At the PW91 level, Ir3MnN (space group Pm-3m) (on the lattice of Ir3CdN) shows a magnetic moment per atom of 0.96 μ_B/atom.

At the SevenNet-0 (machine-learned potential) level, SiCO₄ (space group P2) (+1.5% (001) biaxial strain) shows an energy relative to the unstrained structure of 2.430 meV per atom and a half-trace of the in-plane stress tensor (compression negative) of 2.563 GPa.

According to SevenNet-l3i5 (machine-learned potential), ZrAs (space group Fm-3m) (remark: without LO-TO splitting) has an ω_max(Γ) of 190 1/cm.

According to DFT (PBEsol), Sr₃CaSi₈ (space group R32) has an E_form of -0.45 eV per atom.

According to HSE03, a sheet of WTeSe (+0.75% biaxial strain in its plane) has a computed electronic band gap of 1.70 eV.

At the DFT (r2SCAN) level, Pb₇Bi₂VO₁₂ (space group C2) shows a largest local magnetic moment (spin contribution) of 0.910 Bohr magnetons.

According to DFT (PBEsol), Ga₂TeS (space group R3̄m) has an E_form of -0.32 eV per atom.

According to DFT (PBE), TaNbO₅ (space group Immm) (P = 4.5 GPa) has an average volume per atom of 13.8 Å3/atom.

At the DFT (PBE) level, MoReS₃Se (space group P3m1) (+1.2% (0001) biaxial strain) shows a density of electronic states g(E) within roughly 0.4 eV on either side of the Fermi level of 0.474 states/eV per atom, a spin polarization ratio near the Fermi energy of 12.27 % and a largest local magnetic moment (spin contribution) of 0.499 Bohr magnetons.

According to PBE+D3(BJ), β-silicon carbide (remark: doubtful: it includes the strain energy of another functional's geometry) has an energy difference ΔE with respect to the wurtzite phase of -3.41 meV per atom.

At the DFT (PBEsol) level, NiTa2O6 (space group P42/mnm) shows a mass density of 8.556 g/cc, a ⟨dNN⟩ of 1.986 Å, a lattice parameter along the a axis of 4.716 Å, a unit-cell parameter c of 9.015 Å and a Ni-site bond length averaged over the 6 nearest neighbours of 2.045 Å. As measured, it has a = 4.71, c = 9.12 Å (tetragonal, FeTa2O6 type).

According to DFT (PBE), Al₂PAs (space group R3m) has an average volume per atom of 22.2 Å3/atom.

According to DFT (PBEsol), CsCl-type ZrRh has an average volume per atom of 17.2 Å3/atom. Experimentally, it has a volume of 17.24 Å³/atom (diffraction).

At the PET-OMat-S (machine-learned potential) level, SnSi2 (space group I4/mmm) (at 3 GPa) shows an average volume per atom of 18.9 Å3/atom.

According to DFT (PBEsol), Co₆MnO₈ (space group R3̄m) has a magnetic moment per atom of 0.19 μ_B/atom.

According to r2SCAN+D3(BJ), BiBr (space group C2/m) (on the lattice of BiI) has a ⟨dNN⟩ of 2.968 Å and a Br-site bond length averaged over the 2 nearest neighbours of 2.948 Å.